Simulation summary

Sc6Ni3PtCu6 (space group P-6); GGA-PBEsol; volume per atom 15.6 Å³/atom
Ga6PAs5 (space group #5); GGA-PBEsol; volume per atom 22.2 Å³/atom
hexalithium uranate (space group #166); r2SCAN+SOC; volume per atom 11.4 Å³/atom; vs measured: volume 11.35 Å³/atom (diffraction)
Ag2Au2Sn (space group Cm); HSE; volume per atom 18.7 Å³/atom
Ti4FeNi (space group Cmmm); r²SCAN; volume per atom 14.2 Å³/atom
AuPS2 (space group #6); HSE06+D3; volume per atom 23.0 Å³/atom
Sn3Pt2S10 (space group #12); r2SCAN+D3(BJ); volume per atom 21.8 Å³/atom
Zn4Cd2SnO8 (space group #139); AM05; volume per atom 11.9 Å³/atom
Mg4SnSe5 (space group #44); GGA-PBEsol; volume per atom 28.0 Å³/atom
Ta5VCrGa (space group #25); r²SCAN (remark: doubtful); volume per atom 16.6 Å³/atom
HfTa2C2 (space group #71); r2SCAN+D3(BJ)+SOC; volume per atom 13.5 Å³/atom
CaLaO4 (space group #8); GGA-PBEsol; volume per atom 14.6 Å³/atom